First-principles data

According to DFT-PBEsol, Fe2PtPdNi4 (Pmmm) (-2% biaxial strain in the (001) plane) has a density of states within about 0.2 eV of the Fermi energy of 0.835 states/eV per atom, a spin polarization P close to the Fermi level of -59.91 %, a max. atomic spin moment m_s of 2.955 Bohr magnetons, an elastic strain energy of 9.633 meV/atom and an average in-plane normal stress (+ tensile, − compressive) of -6.545 GPa.
When SiC (phase not stated) is measured, the formation enthalpy is -65.3 kJ/mol (298 K, marked uncertain). According to DFT (LDA), 24R-SiC has a ΔH_f of -0.27 eV/atom.
At the DFT-HSE06 level, a sheet of MoSe2 (+3% biaxial strain in its plane) (remark: doubtful) shows an E_vac − E_F of 5.61 eV.
At the PET-OMat-S (machine-learned potential) level, monoclinic Ti2TaNb3N6 (Cm, #8) (+1.2% biaxial strain in the (100) plane) shows an elastic strain energy of 5.389 meV/atom and an average in-plane normal stress (+ tensile, − compressive) of 6.258 GPa.
According to DFT-PBE, a sheet of WMoTe4 (+2% biaxial strain in its plane) (remark: without LO-TO splitting) has a maximum zone-center phonon frequency (no LO-TO splitting) of 268 cm^-1.
According to optB86b-vdW, orthorhombic GaB3N2As2 (Pmm2, #25) (remark: doubtful: the gap is so narrow that the bands may be inverted) has a direction-averaged hole mass m_h (harmonic mean) of 0.309 m_0.
According to DFT-PBE, D022 HfAl3 has a Debye temperature derived from elastic moduli of 464.6 K.
In experiments on unstrained CuBS2 (I-42d), the band gap is 3.61 eV (powder, UV-Vis diffuse reflectance). According to DFT (LDA), tetragonal CuBS2 (I-42d, #122) (+2.4% biaxial strain in the (001) plane) has a computed E_gap of 1.43 eV.
At the DFT-PBE level, tetragonal CoNiCu (I4mm, #107) shows a c-axis Drude plasma frequency of 5.763 eV, a (ρλ)_avg over directions of 6.989 10⁻¹⁶ Ω m², an in-plane ρ_0 × λ (⊥ c) of 6.484 10⁻¹⁶ Ω m² and a ρ_0 × λ (∥ c) of 8.279 10⁻¹⁶ Ω m².
At the HSE06@PBE level, beta-LiAlH4 (+1% uniaxial strain along [001]) shows a computed min. direct gap of 4.884 eV.
At the DFT-PBEsol level, rhombohedral MgTi (R-3m, #166) (on the lattice of MgHf) shows a lowest q = 0 optical phonon frequency ν_opt (minus sign if imaginary) of 108.7 cm^-1.
At the DFT-r2SCAN level, tetragonal RuCo2 (I4/mcm, #140) (remark: doubtful) shows an atomic volume of 13.0 Å^3/atom.
According to DFT (LDA), Mo3InTe3 (P63/m) has a bulk modulus of 46 GPa.
According to WC, orthorhombic RuOs (Cmmm, #65) has a magnetic moment per atom of 0.48 μB per atom.
At the DFT (LDA) level, rutile-type SiO2 (+4.5% shear strain between [001] and [110]) shows a ⟨d_NN⟩ of 1.748 Å, a min. O–1NN distance of 1.733 Å and a longest O–neighbour distance in the first coordination sphere of 1.802 Å.
According to DFT-PBEsol, tetragonal BiCoS3 (P4mm, #99) (+2% uniaxial strain along [001]) (remark: doubtful) has an elastic strain energy of 0.645 meV/atom.